Simulation summary

When ordered Zr0.25Ti0.75O2 (space group P2/m, monoclinic) is calculated with PBE, the calculated band gap is 1.89 eV. We ran PBEsol on ordered Zr0.8Hf0.2O2 (space group R-3m, rhombohedral) and found that its cell length a is 3.578 Å, its c-axis lattice parameter is 43.82 Å, its D_calc is 7.212 g/cm³, its average nearest-neighbor distance ⟨d_NN⟩ is 2.188 Å, its d_min(Hf–first shell) is 2.178 Å and its longest Hf bond length in the first coordination shell is 2.187 Å. When LiCrSi2O6 (space group C2/c) (spins ferromagnetic) is calculated with HSE06, the maximum local spin moment is 2.865 μB. Experiment gives LiCrSi2O6 (monoclinic pyroxene, low-temperature, P21/c) an ordered moment of 2.06 μB (powder, for Cr, neutron diffraction). We ran HSE06 on rock-salt CuO and found that its calculated band gap is 0.00 eV. When InBi (space group F-43m) (-1.6% biaxial strain in the (110) plane) is calculated with PBE, the atomic volume is 39.6 Å3/atom. In the lab, unstrained InBi (P4/nmm) shows a volume of 29.88 Å³/atom (diffraction). When Ni2InSb (space group P4/mmm, tetragonal) is calculated with PET-OMat-S (machine-learned potential), the atomic volume is 16.3 Å3/atom. When ThAu (space group Cmcm, orthorhombic) (-1.5% biaxial strain in the (001) plane) is calculated with SevenNet-l3i5 (machine-learned potential), the elastic strain energy is 2.558 meV per atom and the average in-plane stress (σ_xx + σ_yy)/2 (tensile > 0) is -1.004 GPa. We ran r2SCAN on La3Ag3Si2Ge (space group P-6, hexagonal) (+1% biaxial strain in the (0001) plane) (remark: doubtful) and found that its mean density of states in a window of roughly ±0.2 eV centred on E_F is 0.105 states/eV per atom. When Ba2PbTiO6 (space group Fm-3m, cubic) is calculated with r2SCAN+rVV10 (remark: without LO-TO splitting), the highest phonon wavenumber at q = 0 (without LO–TO splitting) is 746 cm-1. When Zr2TaTiSi4 (space group Pm, monoclinic) (+3% uniaxial strain along [100], other dimensions held) is calculated with PBEsol, the average nearest-neighbor distance ⟨d_NN⟩ is 2.549 Å, the d_min(Zr–first shell) is 2.705 Å and the longest Zr bond length in the first coordination shell is 2.947 Å. We ran PBE on LiInTe2 (space group P3m1) and found that its lowest zone-center optical phonon frequency (negative if imaginary) is 28.52 cm-1. When CaMg4Hf (space group P-6m2, hexagonal) is calculated with revPBE, the mean density of states in a window of roughly ±0.4 eV centred on E_F is 0.957 states/eV per atom. We ran LDA on Na2SeO3 (space group P321, trigonal) and found that its average electron effective mass is 1.15 mₑ. We ran rigid-ion Morse (force field) on SiO2 (space group P6_222, hexagonal) and found that its lowest zone-center optical phonon frequency (negative if imaginary) is -76.64 cm-1. When Li2TaNbO6 (space group R-3, rhombohedral) (+1% uniaxial strain along [1-100]) is calculated with PBEsol, the average Poisson strain is -0.217 %. When MgPbTi2O6 (space group I4mm) is calculated with PBE (remark: without LO-TO splitting), the highest phonon wavenumber at q = 0 (without LO–TO splitting) is 826 cm-1.